Simulation summary

HSE06 gives MgNi7Hf4O16 (R-3m) an E_form of -2.38 eV per atom. r2SCAN predicts that Cd5Be2O7 (Cc) has an incompressibility of 128 GPa. r2SCAN predicts that Ti5C4O2 (C2/m) has an E_form of -1.50 eV per atom. r²SCANh predicts that RuZn16Ge8Si7As32 (P-4) has an E_form of -0.26 eV per atom. r2SCAN gives In2TiO2 (C2/m) (remark: the magnetic order is undecided) a maximum local magnetic moment of 0.35 μ_B, a saturation magnetisation μ_0M_s of 0.06 T and an absolute spin polarisation at the Fermi level of 66 %. r2SCAN gives a (210)-oriented Sr3SbBr3 surface (Pm-3m) a surface energy per unit area of 0.40 J m-2. r²SCAN+rVV10 predicts that Zn5Sn2Si3N10 (I-4) has a ρ_calc of 5.76 g/cm³, a decomposition energy (negative if stable) of 32 meV atom⁻¹ and an atomization energy per atom of 4.53 eV per atom. r2SCAN predicts that Sc3Hf2B4N3 (P6_3mc) has a modulus of rigidity of 199 GPa and an E of 463 GPa. r2SCAN predicts that SrGaThTaN3 (Cmcm) has a surface energy of the most stable facet and termination of 0.80 J m-2 and a work function of the most stable termination of the lowest-energy surface of 1.51 eV. r2SCAN predicts that NbRuSi2 (Pnma) has an E_form of -0.66 eV per atom. r2SCAN predicts that NaFe4Pt2 (P4_2/mnm) has a modulus of rigidity of 38 GPa and an E of 104 GPa. r²SCAN+U gives Cs8Fe8SnSi15O48 (P1) a calculated bandgap of 3.30 eV. r2SCAN gives Sc2GeO5 (C2/c) a mean atomic volume of 12.7 Å^3/atom. Experimentally, it has a volume of 12.69 Å³/atom (diffraction). r²SCAN+rVV10 gives CsAsS3 (Immm) a net magnetization of 0.00 μ_B/atom. r²SCAN+rVV10 gives CuMg2AlTe4 (I-4) a ρ_calc of 4.48 g/cm³, a decomposition energy (negative if stable) of 20 meV atom⁻¹ and an atomization energy per atom of 3.38 eV per atom. r2SCAN predicts that thiospinel NiRh2S4 has a ρ_calc of 5.73 g/cm³, a decomposition energy (negative if stable) of -2 meV atom⁻¹, an atomization energy per atom of 4.48 eV per atom and a density of states at the Fermi energy of 0.49 per eV per atom.